First-principles data

rev-vdW-DF2 predicts that AlCl₃ (space group C2/m, no. 12) has a mean atomic volume of 22 Å³/atom. In experiments on it, the volume is 22.09 Å³/atom (diffraction).